Simulation summary

| crystal | space group | case | method | remark | result | measured |
|---|---|---|---|---|---|---|
| lithium niobite (LiNbO2) | - | +3% isotropic strain within the (0001) plane | MACE-MPA-0 (machine-learned potential) | - | lowest zone-centre optic mode frequency (negative when imaginary) 57.34 cm^-1 | - |
| vanadium rhenium sulfide (V3ReS8) | #187 | P = 0.5 GPa | PBE+D3(BJ) | - | atomic volume 16.3 A^3/atom | - |
| In2Al2PAs3 | #25 | - | DFT (PBEsol) | - | theoretical energy band gap 0.85 eV | - |
| ordered Hf0.75Ti0.25O2 | #71 | - | DFT-LDA | - | atomic volume 11.5 A^3/atom | - |
| tin silicide (SnSi5) | #119 | - | PET-OMat-S (machine-learned potential) | without LO-TO splitting | highest phonon wavenumber at q = 0 (without LO–TO splitting) 470 cm^-1 | - |
| ordered Si0.5Ge0.5 | #166 | -0.5% isotropic strain within the (0001) plane | GFN1-xTB (tight binding) | without LO-TO splitting | highest phonon wavenumber at q = 0 (without LO–TO splitting) 389 cm^-1 | Si0.5Ge0.5 (diamond-type random alloy, Fd-3m): highest zone-centre phonon = 490 cm⁻¹ (film, 300 K, Raman scattering) |
| TaNbN2 | Amm2 | Amm2 order with 42% unlike pairs | DFT (PBEsol) | - | crystal density 11.77 g/cm³; avg. NN distance rNN 2.210 Å; a 5.731 Å; b lattice parameter 2.930 Å; cell parameter along the c axis 15.22 Å | - |
| Li2TaSbO6 | #146 | - | MACE-MPA-0 (machine-learned potential) | without LO-TO splitting | highest phonon wavenumber at q = 0 (without LO–TO splitting) 805 cm^-1 | - |
| Ti2NbAl9 intermetallic | #12 | - | MACE-MPA-0 (machine-learned potential) | - | lowest zone-centre optic mode frequency (negative when imaginary) 142.9 cm^-1 | - |
| molybdenum vanadium oxide (MoV3O8) | #8 | P = 9 GPa | r2SCAN meta-GGA | - | atomic volume 10.9 A^3/atom | - |
| hafnium titanium molybdenum oxide (HfTi2MoO8) | #44 | - | r2SCAN meta-GGA | - | density of electronic states g(E) within roughly 0.4 eV on either side of the Fermi level 0.190 states/eV per atom; spin polarisation near the Fermi level 95.97 %; largest on-site spin moment 1.560 μB | - |
| silver orthovanadate (Ag3VO4) | #15 | -1.5% isotropic strain within the (001) plane | r2SCAN meta-GGA | - | a 9.931 Å; b lattice parameter 4.910 Å; cell parameter along the c axis 10.35 Å; crystal density 6.385 g/cm³; avg. NN distance rNN 1.908 Å; d_min(Ag–first shell) 2.160 Å | Ag3VO4 (C2/c): a = 10.176, b = 4.978, c = 10.214 Å (single crystal, 100 K, single-crystal X-ray diffraction, on the paper's own axes) |
| Fe2CoGa intermetallic | #225 | - | MACE-MPA-0 (machine-learned potential) | - | atomic volume 12.3 A^3/atom | volume = 11.99 Å³/atom (diffraction) |
| yttrium orthoniobate (YNbO4) | #14 | +2.4% isotropic strain within the (001) plane | MACE-MPA-0 (machine-learned potential) | - | atomic volume 14.0 A^3/atom | unstrained YNbO4 (C2/c): volume = 12.36 Å³/atom (diffraction) |
| H2CoO2 | #164 | -0.8% isotropic strain within the (0001) plane | optB88-vdW | - | atomic volume 7.7 A^3/atom | - |
| Fe2CoNiB4 | Pm | - | MACE-MPA-0 (machine-learned potential) | - | enthalpy of formation -0.32 eV/atom | - |
| CoNiPI | P3m1 | - | r2SCAN meta-GGA | doubtful: it includes the strain energy of another functional's geometry | enthalpy of formation 0.09 eV/atom | - |
| ZrVSiGe | #6 | - | PET-MAD-S 1.6 (machine-learned potential) | without LO-TO splitting | highest phonon wavenumber at q = 0 (without LO–TO splitting) 397 cm^-1 | - |
| lead tin hafnium oxide (Pb2SnHfO6) | #123 | - | PW91 | - | theoretical energy band gap 2.40 eV | - |
| TaNbSe5 | Cm | +1.5% uniaxial strain along [001] | MACE-MPA-0 (machine-learned potential) | - | atomic volume 34.4 A^3/atom | - |
| Ti3Si3N8 | #166 | - | DFT (PBE) | - | theoretical Eg (direct) 1.474 eV | - |
| magnesium lead oxide (MgPb2O3) | - | freestanding sheet | DFT-LDA | - | avg. NN distance rNN 2.073 Å; out-of-plane distance between the outermost atoms 2.566 Å; a 5.579 Å; b lattice parameter 16.52 Å; ⟨dNN⟩ (Pb site, 4-fold coordination) 2.301 Å | - |
| lead cadmium iodide (PbCdI4) | #10 | - | PBE0 | - | theoretical Eg (direct) 3.892 eV | - |
| ordered Mg0.25Zn0.75O | #38 | -1.6% uniaxial deformation along [010] | vdW-DF-cx | - | energy relative to the unstrained structure 0.909 meV atom⁻¹; tension-positive uniaxial stress -1.599 GPa | - |